Computed values

orthorhombic SnGe5 (No. 44); HSEsol (remark: doubtful); computed smallest valence-to-conduction band gap at the same k-point 0.378 eV
monoclinic In2O3 (No. 12); DD-PBE0; computed E_gap 2.35 eV [measured: In2O3 (Ia-3): band gap = 2.62 eV (single crystal, indirect forbidden, optical absorption)]
Ru7Al (Fm-3m); optB88-vdW; cell volume per atom 13.9 Å³/atom
trigonal GaAl2N3 (No. 156), +1% isotropic strain within the (0001) plane; vdW-DF-cx; computed E_gap 3.06 eV [measured: GaAl2N3 (alloy, P63mc): band gap = 4.87 eV (film, optical transmittance and reflectance)]
NaBC (P63/mmc); HSE06; cell volume per atom 9.4 Å³/atom
Si4GeSn3 (R3); r2SCAN; enthalpy of formation 0.32 eV per atom
CdSnAs2 (P-4m2), +1.2% biaxial strain in the (001) plane; PBEsol; cell volume per atom 28.3 Å³/atom
trigonal CdSnF6 (No. 149), same cell size and shape as MgSnF6; G0W0+BSE; binding energy of the lowest zero-momentum exciton 1.102 eV; n at 589 nm including e–h interaction 1.570